Calculated properties

VNbC₂ (101̄0) surface (space group No. 166), 5.3 Å thick film | PET-MAD-S 1.6 (machine-learned potential) | surface formation energy: 3.45 J m-2
NiNb₂S₅ (space group No. 63), two-dimensional (2D) nanosheet, 2L | PBE+D3(BJ) | workfunction: 5.61 eV
Pt4Al2P3I3 (space group P3m1) | DFT (r2SCAN) | electronic DOS in a window of about ±0.4 eV centered on the Fermi energy: 0.339 states/eV per atom
TaSiC₂ (112̄0) surface (space group No. 160), 8.0 Å thick film | DFT (r2SCAN) | electronic DOS in a window of about ±0.2 eV centered on the Fermi energy: 0.208 states/eV per atom
ordered Sn₀.₅Si₀.₅O₂ (space group No. 113), neutral point defect Vac_Si, supercell size: 24 atoms | hybrid DFT (HSE06) | calculated maximum bandgap in the neighbourhood of the Fermi energy: 2.048 eV | calculated E_LUMO − E_HOMO: 0.320 eV | total magnetization of the cell: 4 μ_B | largest on-site spin moment: 0.675 μ_B
PtGe2 (space group Pnnm), (100) surface, 11.7 Å film | CHGNet 0.3.0 (machine-learned potential) | surface formation energy: 0.81 J m-2
Al₁₂P₉Sb₂As (space group No. 8) | DFT (LDA) | calculated maximum bandgap in the neighbourhood of the Fermi energy: 0.481 eV | calculated E_LUMO − E_HOMO: 0.481 eV
alpha-Ga2O3 (space group R-3c), (0001) surface, 4.5 Å film | BLYP | VBM depth below vacuum: 6.00 eV
WMoS₃Se (space group No. 6), two-dimensional (2D) nanosheet, 1L | vdW-DF-cx | calculated bandgap: 1.80 eV
In₄P₂AsSb (space group No. 6) | PET-OMat-S+D3(BJ) (machine-learned potential) | θ_D from elastic constants: 237.8 K
Hg2Zn3S5 (space group Cm), N substituting for S (site 2 of 5), 1 in 15 | r²SCAN+D4 (remark: doubtful: it includes the strain energy of another functional's geometry) | substitution energy E_sub: 3.43 eV
InAlAsSb (space group No. 160), point defect S_As, 1/7 substitution | MACE-MPA-0 (machine-learned potential) | substitution energy E_sub: -0.01 eV
sinoite (disilicon dinitride oxide), neutral point defect Siᵢ, 40-atom host supercell, chemical potentials taken from the elemental phases | DFT (LDA) (remark: doubtful: it includes the strain energy of another functional's geometry) | E_form: 4.98 eV
In₂GaSb₃ (space group No. 156), neutral point defect Vac_In (site 2 of 2), 24-atom host supercell, chemical potentials taken from the elemental phases | PET-OMat-S (machine-learned potential) | E_form: 2.11 eV
Sc₂YInO₆ (space group No. 146), neutral point defect Inᵢ, 40-atom host supercell, chemical potentials taken from the elemental phases | SevenNet-0+D3(BJ) (machine-learned potential) | E_form: 5.04 eV
Li₂PbGeS₄ (space group No. 121) | DFT (r2SCAN) | unit-cell parameter a: 6.515 Å | cell length c: 7.874 Å [observed: a = 6.522, c = 7.76 Å (tetragonal, 173 K)]
hcp lithium metal, point defect Ga_Li, 1/36 substitution | revPBE | electronic DOS in a window of about ±0.4 eV centered on the Fermi energy: 0.442 states/eV per atom
Mg₃Zn₂HgO₆ (space group No. 5) | DFT-PBEsol | volume: 12.6 Å3/atom
CrVP2 (space group Imm2), (010) surface, 9.4 Å film | DFT (LDA) (remark: doubtful) | electronic DOS in a window of about ±0.2 eV centered on the Fermi energy: 0.781 states/eV per atom
Ni (space group Fm-3m), (111) surface, 16.3 Å film | DFT (LDA) (remark: doubtful: it includes the strain energy of another functional's geometry) | surface formation energy: 2.45 J m-2 [observed: Ni (Fm-3m): mean surface energy = 2.28 J/m² (crystal-vapor)]
ReSTe (space group P63mc) | PBE+D3(BJ) | unit-cell parameter a: 3.236 Å | cell length c: 13.12 Å | density: 9.651 g cm⁻³ | average distance from each atom to its closest neighbor: 2.500 Å | average interlayer spacing: 6.561 Å
L10 iron platinum (110) surface, 9.5 Å thick film | DFT-PBE | magnetization M: 1.70 μB/atom
SnHfGe₂ (space group No. 160), point defect In_Hf, 1/7 substitution | DFT (r2SCAN) | substitution energy E_sub: 0.06 eV
zinc-blende aluminium phosphide (110) surface, 15.5 Å thick film | PET-MAD-S 1.6 (machine-learned potential) | surface formation energy: 0.98 J m-2
Nb₂S₅ (010) surface (space group No. 59), 22.6 Å thick film | DFT (LDA) | surface formation energy: 0.56 J m-2
HgZrS₃ (space group No. 167) | MACE-MPA-0 (machine-learned potential) | lowest zone-center optical phonon frequency (negative if imaginary): -37.10 cm^-1
Hf₃S₅Te (space group No. 146), two-dimensional (2D) nanosheet, 2L | PBE+D3(BJ) (remark: doubtful) | electron affinity (EA): 4.99 eV
Mg₃ZnGe₂Si₂N₈ (space group No. 1) | HSE06@PBE | calculated bandgap: 4.33 eV
AlBN₂ (112̄0) surface (space group No. 156), 8.6 Å thick film | DFT (r2SCAN) | electron affinity (EA): 2.17 eV
PtAgCu₃ (112̄0) surface (space group No. 160), 4.1 Å thick film | DFT (r2SCAN) (remark: doubtful: it includes the strain energy of another functional's geometry) | surface formation energy: 1.66 J m-2
In₂Se₅, two-dimensional (2D) nanosheet | HSE06@PBE | electron affinity (EA): 3.94 eV
B1 tantalum monocarbide (001) surface, 9.0 Å thick film | DFT-PBE | workfunction: 3.50 eV [observed: work function = 4.3 eV ((001) face, experiment quoted from Aizawa)]